[LDA] B2 YZn: volume = 20.9 Å³/atom; vs measured: volume = 22.90 Å³/atom (diffraction)
[GGA-PBE] manganese tantalum carbide (MnTaC2) (Amm2) (remark: doubtful: it includes the strain energy of another functional's geometry): energy of formation = 0.47 eV/atom
[GGA-PBEsol] CuPt-ordered In0.5Ga0.5As: volume = 25.5 Å³/atom
[LDA] ZrCu (Pm-3m), -1.5% biaxial strain in the (001) plane (remark: doubtful): energy relative to the unstrained cell = 0.072 meV/atom
[r²SCAN] barium calcium tungstate (Ba2CaWO6) (I4/m) (remark: doubtful): hole mass (harmonic mean over directions) = 5.141 m_e
[SevenNet-0+D3(BJ) (machine-learned potential)] lead tin titanium oxide (Pb2SnTiO6) (P4/mmm) (remark: without LO-TO splitting): top optical phonon = 742 cm-1
[r²SCAN] SmOs3Pb2 (P6/mmm), at 3 GPa: net moment = 1.07 μB/atom
[GGA-PBE] sodium iridate (Na2IrO3) (C2/m), -1.5% biaxial strain in the (001) plane: volume = 11.5 Å³/atom
[r²SCAN] CsCl-type RhIn (Pm-3m): bulk modulus = 172 GPa
[HSE06@PBE] Pb3SeTe2 (P-3m1), at 1 GPa: theoretical smallest direct gap = 0.953 eV
[BLYP+D3] PbMg2SeTe2 (Imm2), +2% uniaxial strain along [010] (remark: doubtful): mean electron mass = 0.37 m_e
[GGA-PBEsol] CeC3O6H3 (R3m): lattice constant a = 10.65 Å, lattice constant c = 4.050 Å, density = 3.445 g/cm³, mean distance to the nearest neighbour = 1.288 Å, shortest distance from C to its first shell of neighbours = 1.113 Å, longest distance from C to its first shell of neighbours = 1.113 Å; vs measured: a = 10.706, c = 4.12 Å (296 K, diffraction)
[GGA-PBEsol] Ag2PbAsI (P3m1), +1.5% biaxial strain in the (0001) plane: lowest optical phonon at the zone centre (negative if imaginary) = 21.72 cm⁻¹
[PET-MAD-S 1.6 (machine-learned potential)] cadmium lead selenide (CdPb4Se5) (I-4m2): lowest optical phonon at the zone centre (negative if imaginary) = -44.12 cm⁻¹
[PBE0@PBE] orthorhombic molybdenum(VI) oxide: theoretical band gap = 4.03 eV; vs measured: band gap = 3.0 eV (orthorhombic layered)
[PBE+D3(BJ)] Janus SnSSe (P3m1), +1.5% biaxial strain in the (0001) plane (remark: doubtful): hole mass (harmonic mean over directions) = 0.497 m_e